Computed values

## T′-Nd2CuO4 (I4/mmm)
r2SCAN results
density of states at the Fermi level: 1.572 states/eV per atom
spin polarisation near the Fermi level: 94.65 %
largest spin moment on one atom: 2.828 μB
experiment: ordered moment = 1.3 μB (for Nd, 0.4 K, neutron diffraction)

## PtAu (Pm-3m, #221)
r2SCAN results
calculated band gap: 0.0 eV
experiment: Au0.5Pt0.5 (alloy): band gap = 0 eV (metallic, no gap)

## Ga3As2Sb (P3m1, #156)
PET-OMat-S (machine-learned potential) results
formation energy: -0.2 eV per atom

## CuZn (R-3m, #166)
PW91 results
density of states within about 0.2 eV of the Fermi level: 0.268 states/eV per atom

## Zn5S4Se (Immm, #71)
PBE results
density: 5.156 g/cm³
mean distance to the nearest neighbour: 2.528 Å
lattice constant a: 3.631 Å
lattice constant b: 5.178 Å
lattice constant c: 18.30 Å
mean distance from the Zn site to its 6 nearest neighbours: 2.583 Å

## MoWS4, sheet
PBEsol results
lowest optical phonon at the zone centre (negative if imaginary): 144.6 cm⁻¹

## B2 silver(I) chloride
PBEsol results
static dielectric constant: 27
experiment: AgCl (rock salt (B1), Fm-3m): static permittivity = 12.3 (at 1 MHz)

## CdZnSSe (P3m1, #156), -2.4% strain along [0001], no Poisson relaxation
HSE06@PBE results
calculated band gap: 1.7 eV
experiment: Cd0.5Zn0.5S0.5Se0.5 (wurtzite, P63mc): band gap = 2.43 eV (film, 300 K, optical transmission)

## C14 ZrCr2 (P63/mmc)
r2SCAN results
volume: 15 Å³ per atom
experiment: volume = 15.54 Å³/atom (diffraction)

## BaSrCrBiSe6 (F-43m, #216)
PBE results
density: 5.472 g/cm³
mean distance to the nearest neighbour: 2.749 Å
lattice constant a: 10.52 Å
mean distance from the Se site to its first shell of neighbours: 2.463 Å

## GeSc2Se2Te2, 2D slab
r2SCAN results
calculated smallest direct gap: 0.706 eV

## In4Al2As5Sb (Cm, #8), +1% biaxial strain parallel to (100)
PBEsol results
volume: 28 Å³ per atom

## SiMoN2 (P4/mmm, #123)
PET-OMAD-S (machine-learned potential) results
lowest optical phonon at the zone centre (negative if imaginary): -432.3 cm⁻¹

## CSi7 (R3m, #160)
PBEsol results
density of states within about 0.2 eV of the Fermi level: 0.090 states/eV per atom

## AuBiTe2O8 (P2)
PBEsol results
calculated band gap: 0.9 eV

## hexagonal La2O3 (P-3m1), +0.75% uniaxial strain along [1-100]
MACE-MPA-0 (machine-learned potential) results
lowest optical phonon at the zone centre (negative if imaginary): 90.44 cm⁻¹

## MgO (Fm-3m)
GW (G0W0@PBE) results
calculated smallest direct gap: 6.849 eV
experiment: band gap = 7.8 eV (direct)

## Mo6CoIr (Pm-3, #200), +1.5% biaxial strain parallel to (111)
PET-OMat-S (machine-learned potential) results
energy relative to the unstrained cell: 6.937 meV/atom
mean in-plane stress, positive in tension: 4.737 GPa

## Fe6PtNi (P4/mmm)
r2SCAN results
density of states within about 0.2 eV of the Fermi level: 0.578 states/eV per atom
spin polarisation near the Fermi level: -57.28 %
largest spin moment on one atom: 3.126 μB

## PbHfN2 (P4/nmm, #129), in the PbTiN2 lattice
vdW-DF results
mean electron effective mass: 0.21 electron masses

## Co3Sn2 (R-3m, #166), +1.5% biaxial strain parallel to (0001)
r2SCAN results
density of states within about 0.2 eV of the Fermi level: 0.662 states/eV per atom
spin polarisation near the Fermi level: -44.48 %
largest spin moment on one atom: 1.478 μB

## half-Heusler TaFeSb (F-43m), +1.5% uniaxial strain along [110]
LDA+SOC results
remark: doubtful
mean electron effective mass: 0.35 electron masses

## CdZnS2 (R3m)
PBEsol results
lowest optical phonon at the zone centre (negative if imaginary): 52.32 cm⁻¹

## Hg2SSe (R-3m, #166)
PBE results
elastic constant C13: 48.27 GPa
elastic constant C33: 88.32 GPa
elastic constant C44: 15.12 GPa
Poisson's ratio (Hill average): 0.375
longitudinal speed of sound in a polycrystal: 3.016 km/s
transverse speed of sound in a polycrystal: 1.347 km/s